Calculated properties

We ran PBEsol0 on Ge3N4 in #220 and found that its calculated largest Eg near the Fermi energy is 3.676 eV and its calculated energy gap between occupied and unoccupied states is 3.676 eV.
When a neutral H interstitial in NaH6TeO6F in #146 (calculated in a cell of 30 atoms) is calculated with DFT (PBE) (remark: doubtful), the calculated largest Eg near the Fermi energy is 1.768 eV and the calculated energy gap between occupied and unoccupied states is 0.210 eV.
When Zn substituting for Al in zinc-blende AlP in F-43m (1 in 27) is calculated with PBE0, the calculated largest Eg near the Fermi energy is 2.003 eV, the calculated energy gap between occupied and unoccupied states is 0.763 eV and the highest spin magnetic moment among all atomic sites is 0.059 μB. Experiment gives undoped AlP (sphalerite, F-43m) a band gap of 2.5 eV (298 K).
When a N atom occupying an O lattice site (next to 2 Ti) in Ti3SiO8 in #115 (1 out of 16) is calculated with DFT (r2SCAN), the calculated largest Eg near the Fermi energy is 1.991 eV and the calculated energy gap between occupied and unoccupied states is 1.050 eV.
We ran optB88-vdW on an In atom occupying a Sn lattice site in Ba2SnO4 in #55 (1 out of 4) (remark: doubtful: the moment doesn't fit the electron count, so bands are partly filled on this k-mesh) and found that its calculated largest Eg near the Fermi energy is 2.028 eV and its calculated energy gap between occupied and unoccupied states is 0.000 eV.
We ran DFT (PBEsol) on a S atom occupying a N lattice site in GeSi2N4 in #141 (1 out of 16) and found that its calculated largest Eg near the Fermi energy is 1.181 eV and its calculated energy gap between occupied and unoccupied states is 0.000 eV.
We ran DFT (r2SCAN) on BaCd2P2 in #164 and found that its calculated largest Eg near the Fermi energy is 1.120 eV and its calculated energy gap between occupied and unoccupied states is 1.120 eV. Experiment gives it a band gap of 1.51 eV (extrapolated with Varshni's formula, for 0 K, by photoluminescence).
When Na3CaYSe4 in #215 is calculated with LAK, the calculated largest Eg near the Fermi energy is 3.164 eV and the calculated energy gap between occupied and unoccupied states is 3.164 eV.
We ran r²SCAN+D3(BJ) on Ga substituting for Sn (site 2 of 2) in Sn3GeO8 in Immm (1 in 6) and found that its calculated largest Eg near the Fermi energy is 2.091 eV and its calculated energy gap between occupied and unoccupied states is 0.000 eV.
When SrAl4O7 in #15 is calculated with HSE06@PBE, the calculated largest Eg near the Fermi energy is 5.588 eV and the calculated energy gap between occupied and unoccupied states is 5.588 eV. Experiment gives SrAl4O7 (C2/c) an optical gap of 5.11 eV (powder, doped with 15% Dy3+, combustion synthesis, UV absorption).
When cubic SrTiO3 in Pm-3m is calculated with optB86b-vdW, the calculated largest Eg near the Fermi energy is 1.872 eV and the calculated energy gap between occupied and unoccupied states is 1.872 eV. Experiment gives SrTiO3 (Pm-3m) a band gap of 3.2 eV (bulk).
When an As atom occupying a S lattice site (site 1 of 4) in WSSe in #156 (1 out of 16) is calculated with PBE+D3(BJ) (remark: doubtful), the calculated largest Eg near the Fermi energy is 0.555 eV. In experiments on WSSe (P3m1), the optical gap is 1.89 eV (film, 1 layer, 4 K, reflectance contrast and photoluminescence).
When a neutral O vacancy (site 6 of 6) in BaPbS2O8 in #26 (calculated in a cell of 24 atoms) is calculated with PBE0@PBE, the calculated largest Eg near the Fermi energy is 5.260 eV and the calculated energy gap between occupied and unoccupied states is 5.260 eV.
We ran HSE06@PBE on a neutral Te vacancy (site 3 of 4) in WMo3Te8 in #25 (calculated in a cell of 24 atoms) and found that its calculated largest Eg near the Fermi energy is 0.595 eV and its calculated energy gap between occupied and unoccupied states is 0.595 eV.
When Ga2S2Te in #109 is calculated with DFT (r2SCAN), the calculated largest Eg near the Fermi energy is 2.469 eV and the calculated energy gap between occupied and unoccupied states is 2.469 eV.
We ran PBE0@PBE on neutral Mg on the Cd site in Mg2CdZnO4 in #99 (calculated in a cell of 32 atoms) and found that its calculated largest Eg near the Fermi energy is 2.492 eV and its calculated energy gap between occupied and unoccupied states is 2.492 eV.